DFT results

When TlAlSb₂ [P4̄m2, No. 115] (at the lattice parameters of InAlSb₂) is calculated with GGA-PBEsol, the lowest zone-centre optic mode frequency (negative when imaginary) is 29.35 cm-1.
When In₄Ga₃P₂As₅ [R3m, No. 160] (biaxially strained by +2.4% in the (0001) plane) is calculated with MACE-MPA-0 (machine-learned potential), the average volume per atom is 27.3 A^3/atom.
We ran DFT-LDA on FeAl [Pm-3m] (+1% uniaxial strain along [001]) and found that its calculated E_gap is 0.00 eV. As measured, unstrained FeAl (Pm-3m) has a band gap of 0 eV (metallic, no gap).
We ran PET-MAD-S 1.6+D3(BJ) (machine-learned potential) on a sheet of InGaSe2 (+1.5% biaxial strain in its plane) and found that its E_strain is 3.694 meV atom⁻¹ and its mean in-plane 2D stress (positive = tensile) is 1.166 N/m.
We ran vdW-DF on Ni₂InBi [Pmm2, No. 25] (pressurized to 4 GPa) and found that its calculated E_gap is 0.00 eV.
When GaAl2As3 [Imm2] is calculated with GGA-PBEsol, the unit-cell parameter a is 4.015 Å, the lattice parameter b is 12.04 Å, the lattice constant c is 5.672 Å, the theoretical density is 4.220 g/cm3 and the mean NN distance is 2.456 Å.
When Sr2ZrSnO6 [P4/m] (+1% biaxial strain in the (001) plane) is calculated with MACE-MPA-0+D3(BJ) (machine-learned potential), the average volume per atom is 14.0 A^3/atom.
When an isolated sheet of Sn₂BiNbO₆ is calculated with HSE, the E_vac − E_VBM is 6.10 eV.
We ran HSE on Ba₂MnHgS₄ [P4/mmm, No. 123] and found that its largest local spin magnetic moment μ_spin is 4.213 μB.
When BaCaZr2O6 [P4/mmm] is calculated with SevenNet-l3i5 (machine-learned potential), the elastic constant C44 is 44.72 GPa, the ν (Hill average) is 0.297, the longitudinal sound velocity vl (polycrystalline) is 6.973 km s⁻¹, the transverse elastic wave velocity in the polycrystal is 3.744 km s⁻¹ and the Debye temperature from elastic constants is 505.8 K.
When MnIr₃ [Cmcm, No. 63] (biaxially strained by -2% in the (001) plane) is calculated with GGA-PBEsol, the near-Fermi-level density of states (DOS, window half-width ≈ 0.4 eV) is 0.961 states/eV per atom, the largest local spin magnetic moment μ_spin is 1.849 μB, the E_strain is 24.42 meV atom⁻¹ and the mean in-plane normal stress in the tension-positive convention is -15.01 GPa.
When CuInSSe [Pmm2, No. 25] (under uniaxial strain of -0.75% in the [100] direction) is calculated with GGA-PBEsol, the maximum first-shell Se–neighbour separation r_max is 2.588 Å and the mean lateral strain ε_lat is 0.258 %.
When Si₅C₃Ge₂ [I4̄m2, No. 119] (pressurized to 3 GPa) is calculated with GFN1-xTB (tight binding), the average volume per atom is 14.8 A^3/atom.
We ran GGA-PBE on TiTaRuCo [P4mm, No. 99] and found that its near-Fermi-level density of states (DOS, window half-width ≈ 0.2 eV) is 0.689 states/eV per atom, its avg. Fermi velocity vF is 3.000 10⁵ m/s, its spin polarization near the Fermi level is 29.47 %, its largest local spin magnetic moment μ_spin is 1.299 μB, its directionally averaged bare plasma frequency is 4.146 eV and its Drude plasma frequency for light polarized in the basal plane is 4.253 eV.
When NaAu₇O₄ [C2/m, No. 12] is calculated with GGA-PBE, the theoretical density is 10.96 g/cm3, the mean NN distance is 2.066 Å, the unit-cell parameter a is 6.938 Å, the lattice parameter b is 6.647 Å, the lattice constant c is 9.639 Å and the angle β between the conventional lattice vectors a and c is 92.82 °.
We ran BLYP on In2AlGaO6 [R3] and found that its calculated E_gap is 1.86 eV.
We ran LAK on TiAgCoAl [Pmmm, No. 47] (at the lattice parameters of TiRhCoAl) and found that its near-Fermi-level density of states (DOS, window half-width ≈ 0.2 eV) is 0.690 states/eV per atom, its avg. Fermi velocity vF is 3.036 10⁵ m/s, its spin polarization near the Fermi level is -0.82 % and its largest local spin magnetic moment μ_spin is 1.434 μB.
We ran GGA-PBEsol on InGa₂PAs₂ [Imm2, No. 44] and found that its unit-cell parameter a is 4.037 Å, its lattice parameter b is 4.053 Å, its lattice constant c is 17.26 Å, its theoretical density is 5.117 g/cm3, its mean NN distance is 2.448 Å and its shortest bond length from Ga to its first coordination sphere is 2.395 Å.
When MgAg₂In [Fm3̄m, No. 225] (under uniaxial strain of -1.5% in the [111] direction) is calculated with DFT-LDA (remark: doubtful: the k-mesh, or the interpolation on it, may be too coarse), the near-Fermi-level density of states (DOS, window half-width ≈ 0.2 eV) is 0.216 states/eV per atom and the avg. Fermi velocity vF is 13.82 10⁵ m/s.
We ran PET-OMAD-S (machine-learned potential) on CuBr-V (pressurized to 2 GPa) and found that its lowest zone-centre optic mode frequency (negative when imaginary) is 42.29 cm-1.
We ran GGA-PBEsol on Cs2Sn2Cl3Br3 [Pmm2] and found that its calculated E_gap is 0.39 eV. Experiment gives CsSnCl1.5Br1.5 (alloy, Pm-3m) a band gap of 2.26 eV (diffuse reflectance).
When LiFeP [P4/nmm, No. 129] (under uniaxial strain of +1.5% in the [001] direction) is calculated with r²SCAN, the near-Fermi-level density of states (DOS, window half-width ≈ 0.2 eV) is 0.486 states/eV per atom, the E_strain is 0.969 meV atom⁻¹ and the tension-positive uniaxial stress is 1.489 GPa.
When GeHfO₄ [Cmmm, No. 65] (under uniaxial strain of -1.6% in the [001] direction) is calculated with SevenNet-l3i5 (machine-learned potential), the lowest zone-centre optic mode frequency (negative when imaginary) is 138.8 cm-1.
When TaNbCN [P3m1] (-3.6% biaxial strain in the (10-10) plane, other dimensions held) is calculated with PET-MAD-S 1.6 (machine-learned potential), the E_strain is 59.01 meV atom⁻¹ and the mean in-plane normal stress in the tension-positive convention is -20.80 GPa.
We ran GGA-PBEsol on NaLaTi₂O₆ [I4̄2m, No. 121] (under +3% shear between [110] and [001]) (remark: doubtful) and found that its hole effective mass (harmonic mean over directions) is 1.917 mₑ.
When Li [Fm3̄m, No. 225] is calculated with GGA-PBEsol, the average volume per atom is 19.7 A^3/atom. In the lab, it shows a volume of 21.35 Å³/atom (diffraction).
When Au₃In₂Sn [C2/m, No. 12] is calculated with WC (remark: doubtful: it relaxed to a cell whose proportions differ from the given one's by over 8%), the average volume per atom is 21.0 A^3/atom.
When BPS₄ [I222, No. 23] (biaxially strained by +2.4% in the (001) plane) is calculated with r²SCAN+D3(BJ), the calculated E_gap is 2.35 eV. When unstrained BPS4 (alloy, Ibam) is measured, the band gap is 3.3 eV (UV-vis-NIR spectroscopy).
We ran AM05 on WPt6Al6 [Cm] (-3% biaxial strain in the (001) plane) and found that its near-Fermi-level density of states (DOS, window half-width ≈ 0.4 eV) is 0.437 states/eV per atom.
We ran DFT-LDA on 3R-MoS₂ and found that its calculated E_gap is 0.68 eV.
When Li₂GaAlGe₂ [R3m, No. 160] is calculated with SevenNet-l3i5+D3(BJ) (machine-learned potential), the average volume per atom is 17.5 A^3/atom.
When an isolated sheet of SnBiSbS₄ is calculated with HSE06@PBE (remark: doubtful), the electron affinity χ is 5.07 eV.